DFT results

* GeO<sub>2</sub>Pb (Cm), at 4 gigapascals: rev-vdW-DF2 a 4.846 angstrom, unit-cell parameter b 4.747 angstrom, lattice parameter c 10.97 angstrom, mass density 8.214 g cm⁻³, average nearest-neighbor distance 2.008 angstrom, shortest Ge nearest-neighbour distance 1.912 angstrom
* SSe<sub>5</sub>TiZr<sub>2</sub> (Cm), ε_[010] = -1%, uniaxial: r2SCAN+D3(BJ) a 13.77 angstrom, unit-cell parameter b 3.654 angstrom, lattice parameter c 8.825 angstrom, mass density 5.111 g cm⁻³, average nearest-neighbor distance 2.574 angstrom, shortest S nearest-neighbour distance 2.436 angstrom
* RuO2 (P42/mnm): DFT (PBE) a 4.524 angstrom, lattice parameter c 3.121 angstrom, mass density 6.918 g cm⁻³, average nearest-neighbor distance 1.956 angstrom, shortest O nearest-neighbour distance 1.956 angstrom, maximum first-shell O–neighbour separation r<sub>max</sub> 1.995 angstrom [lab value: a = 4.51, c = 3.11 Å (tetragonal), density = 6.97 g/cm³ (tetragonal, relative density)]
* AgNb (P4/nmm), +1% biaxial strain parallel to (001): r2SCAN meta-GGA a 3.456 angstrom, lattice parameter c 6.057 angstrom, mass density 9.216 g cm⁻³, average nearest-neighbor distance 2.802 angstrom, shortest Ag nearest-neighbour distance 2.819 angstrom, maximum first-shell Ag–neighbour separation r<sub>max</sub> 3.456 angstrom
* AlInN<sub>5</sub>Sc<sub>3</sub> (Cm), +2.4% biaxial strain parallel to (100): r2SCAN meta-GGA a 10.52 angstrom, unit-cell parameter b 3.231 angstrom, lattice parameter c 7.885 angstrom, mass density 5.004 g cm⁻³, average nearest-neighbor distance 2.167 angstrom, shortest N nearest-neighbour distance 2.131 angstrom
* C<sub>6</sub>Ta<sub>5</sub>Zr (P-3m1), -3% biaxial strain parallel to (0001): DFT (PBE) a 3.096 angstrom, lattice parameter c 15.98 angstrom, mass density 13.38 g cm⁻³, average nearest-neighbor distance 2.217 angstrom, shortest Ta nearest-neighbour distance 2.198 angstrom, maximum first-shell Ta–neighbour separation r<sub>max</sub> 2.226 angstrom
* RhCo (P3m1), -2.4% biaxial strain in the (0001) plane: DFT (PBEsol) a 2.541 angstrom, lattice parameter c 8.398 angstrom, mass density 11.45 g cm⁻³, average nearest-neighbor distance 2.475 angstrom, shortest Co nearest-neighbour distance 2.410 angstrom, maximum first-shell Co–neighbour separation r<sub>max</sub> 2.576 angstrom
* LiMn<sub>3</sub>NaO<sub>6</sub> (C2), ε_[100] = +1%, uniaxial: DFT (PBEsol) a 5.359 angstrom, unit-cell parameter b 8.408 angstrom, lattice parameter c 5.498 angstrom, mass density 4.170 g cm⁻³, average nearest-neighbor distance 1.953 angstrom, shortest Mn nearest-neighbour distance 1.878 angstrom
* AgAl<sub>4</sub>Cu<sub>11</sub> (P-4m2), at 3 gigapascals: DFT (PBE) a 3.663 angstrom, lattice parameter c 15.16 angstrom, mass density 7.467 g cm⁻³, average nearest-neighbor distance 2.590 angstrom, shortest Ag nearest-neighbour distance 2.590 angstrom, maximum first-shell Ag–neighbour separation r<sub>max</sub> 2.732 angstrom
* MgO<sub>2</sub>Zn (Pm): DFT (PBEsol) a 5.633 angstrom, unit-cell parameter b 3.268 angstrom, lattice parameter c 10.31 angstrom, mass density 4.260 g cm⁻³, average nearest-neighbor distance 1.969 angstrom, conventional unit cell angle β 90.01 degrees
* Br<sub>2</sub>CsFPb (P4/mmm), ε_[110] = -0.75%, uniaxial: DFT-LDA a 5.898 angstrom, lattice parameter c 4.638 angstrom, mass density 5.340 g cm⁻³, average nearest-neighbor distance 2.858 angstrom, shortest Br nearest-neighbour distance 2.949 angstrom, maximum first-shell Br–neighbour separation r<sub>max</sub> 2.949 angstrom
* C<sub>5</sub>HfTa<sub>2</sub>W<sub>2</sub> (Imm2): r2SCAN meta-GGA a 3.148 angstrom, unit-cell parameter b 4.459 angstrom, lattice parameter c 15.74 angstrom, mass density 14.56 g cm⁻³, average nearest-neighbor distance 2.209 angstrom
* CoNi<sub>3</sub> (R-3m): DFT (PBEsol) a 2.445 angstrom, lattice parameter c 24.06 angstrom, mass density 9.397 g cm⁻³, average nearest-neighbor distance 2.442 angstrom, shortest Ni nearest-neighbour distance 2.441 angstrom, maximum first-shell Ni–neighbour separation r<sub>max</sub> 2.464 angstrom
* Fe<sub>2</sub>Mn (Fmmm): DFT (PBE) a 2.796 angstrom, unit-cell parameter b 3.980 angstrom, lattice parameter c 12.07 angstrom, mass density 8.238 g cm⁻³, average nearest-neighbor distance 2.432 angstrom, shortest Fe nearest-neighbour distance 2.432 angstrom
* Al<sub>3</sub>Co<sub>2</sub>CuRu<sub>2</sub> (P2/m), +3% biaxial strain parallel to (001): DFT (PBE) a 5.996 angstrom, unit-cell parameter b 3.042 angstrom, lattice parameter c 6.391 angstrom, mass density 7.464 g cm⁻³, average nearest-neighbor distance 2.535 angstrom, shortest Co nearest-neighbour distance 2.517 angstrom
* Au<sub>4</sub>In<sub>2</sub>Rb (I4/mcm): r2SCAN meta-GGA a 8.987 angstrom, lattice parameter c 8.266 angstrom, mass density 10.97 g cm⁻³, average nearest-neighbor distance 2.852 angstrom, shortest In nearest-neighbour distance 2.771 angstrom, maximum first-shell In–neighbour separation r<sub>max</sub> 2.974 angstrom [lab value: a = 8.835, c = 8.274 Å (293 K, diffraction)]
* HfO<sub>6</sub>Sr<sub>2</sub>Ti (I4/m): DFT (PBE) a 5.670 angstrom, lattice parameter c 8.121 angstrom, mass density 6.329 g cm⁻³, average nearest-neighbor distance 2.123 angstrom
* Cs2N2O3S3 (Pm): DFT (PBEsol) a 5.555 angstrom, unit-cell parameter b 6.194 angstrom, lattice parameter c 6.931 angstrom, mass density 3.064 g cm⁻³, average nearest-neighbor distance 1.786 angstrom, conventional unit cell angle β 95.50 degrees
* rock-salt SrSe (Fm-3m): DFT (PBEsol) a 6.195 angstrom, mass density 4.653 g cm⁻³, average nearest-neighbor distance 3.098 angstrom, shortest Sr nearest-neighbour distance 3.098 angstrom, maximum first-shell Sr–neighbour separation r<sub>max</sub> 3.098 angstrom [lab value: a = 6.23 Å (cF8), density = 4.54 g/cm³]
* BiCuF<sub>4</sub> (R-3m), at 2.5 gigapascals: r2SCAN meta-GGA a 4.029 angstrom, lattice parameter c 17.41 angstrom, mass density 7.092 g cm⁻³, average nearest-neighbor distance 2.258 angstrom, shortest Cu nearest-neighbour distance 2.290 angstrom, maximum first-shell Cu–neighbour separation r<sub>max</sub> 2.422 angstrom
* Heusler TiCo2Sn (Fm-3m): DFT (PBE) a 6.091 angstrom, mass density 8.362 g cm⁻³, average nearest-neighbor distance 2.637 angstrom [lab value: a = 6.07 Å (L2_1 full Heusler), density = 8.49 g/cm³ (AlCu2Mn type, X-ray density)]
* Ta3N5 (Imm2), +1.5% biaxial strain in the (001) plane: r2SCAN meta-GGA a 3.480 angstrom, unit-cell parameter b 10.79 angstrom, lattice parameter c 5.029 angstrom, mass density 10.78 g cm⁻³, average nearest-neighbor distance 2.023 angstrom, shortest N nearest-neighbour distance 1.992 angstrom [lab value: unstrained Ta3N5 (Ti3O5 type, C2/m): density = 10.04 g/cm³ (calculated from lattice constants, electron diffraction)]
* Mg<sub>3</sub>Pb<sub>5</sub>S<sub>7</sub>Se (R3m): r2SCAN meta-GGA a 4.012 angstrom, lattice parameter c 80.89 angstrom, mass density 6.240 g cm⁻³, average nearest-neighbor distance 2.833 angstrom, shortest Mg nearest-neighbour distance 2.674 angstrom, maximum first-shell Mg–neighbour separation r<sub>max</sub> 2.767 angstrom
* In<sub>2</sub>LiMg (F-43m): DFT (PBEsol) a 7.052 angstrom, mass density 4.941 g cm⁻³, average nearest-neighbor distance 3.054 angstrom
* WO2F (P4/mmm): DFT-LDA a 3.770 angstrom, lattice parameter c 3.978 angstrom, mass density 6.895 g cm⁻³, average nearest-neighbor distance 1.911 angstrom
* AlGa<sub>2</sub>PSb<sub>2</sub> (P3m1), +2.25% biaxial strain parallel to (0001): r2SCAN meta-GGA a 4.287 angstrom, lattice parameter c 10.20 angstrom, mass density 4.508 g cm⁻³, average nearest-neighbor distance 2.535 angstrom, shortest Sb nearest-neighbour distance 2.641 angstrom, maximum first-shell Sb–neighbour separation r<sub>max</sub> 2.668 angstrom
* CoPtSi<sub>2</sub> (Pmc2<sub>1</sub>), +2.25% biaxial strain parallel to (001): DFT (PBEsol) a 3.449 angstrom, unit-cell parameter b 6.039 angstrom, lattice parameter c 5.191 angstrom, mass density 9.528 g cm⁻³, average nearest-neighbor distance 2.314 angstrom, shortest Si nearest-neighbour distance 2.284 angstrom
* Mo<sub>2</sub>S<sub>8</sub>WZr (Pmm2), ε_[100] = -1%, uniaxial: PBE+D3(BJ) a 3.196 angstrom, unit-cell parameter b 12.00 angstrom, lattice parameter c 5.650 angstrom, mass density 5.544 g cm⁻³, average nearest-neighbor distance 2.420 angstrom, shortest S nearest-neighbour distance 2.399 angstrom
* YFeCo3B (P6/mmm): DFT (PBE) a 5.050 angstrom, lattice parameter c 6.784 angstrom [lab value: a = 5.066, c = 6.859 Å (CeCo4B type, 298 K)]
* orthorhombic dicadmium stannate: DFT (PBE) a 5.645 angstrom, unit-cell parameter b 10.11 angstrom, lattice parameter c 3.241 angstrom, mass density 7.317 g cm⁻³, average nearest-neighbor distance 2.157 angstrom [lab value: a = 5.546, b = 9.888, c = 3.193 Å (diffraction, on the paper's own axes)]
* Mn3Ni3Sn2 (Pm), +1.2% uniaxial strain along [100]: DFT (PBE) a 5.497 angstrom, unit-cell parameter b 4.349 angstrom, lattice parameter c 5.472 angstrom, mass density 8.415 g cm⁻³, average nearest-neighbor distance 2.556 angstrom, shortest Mn nearest-neighbour distance 2.478 angstrom
* orthorhombic germanium(II) sulfide, -1.5% biaxial strain parallel to (100): rev-vdW-DF2 a 10.62 angstrom, unit-cell parameter b 3.630 angstrom, lattice parameter c 4.213 angstrom, mass density 4.281 g cm⁻³, average nearest-neighbor distance 2.452 angstrom, shortest S nearest-neighbour distance 2.452 angstrom [lab value: GeS (orthorhombic layered, Pnma): a = 10.494, b = 3.642, c = 4.305 Å (single crystal, 300 K, single-crystal XRD, on the paper's own axes); unstrained GeS (Pnma): density = 4.24 g/cm³ (single crystal, 298 K)]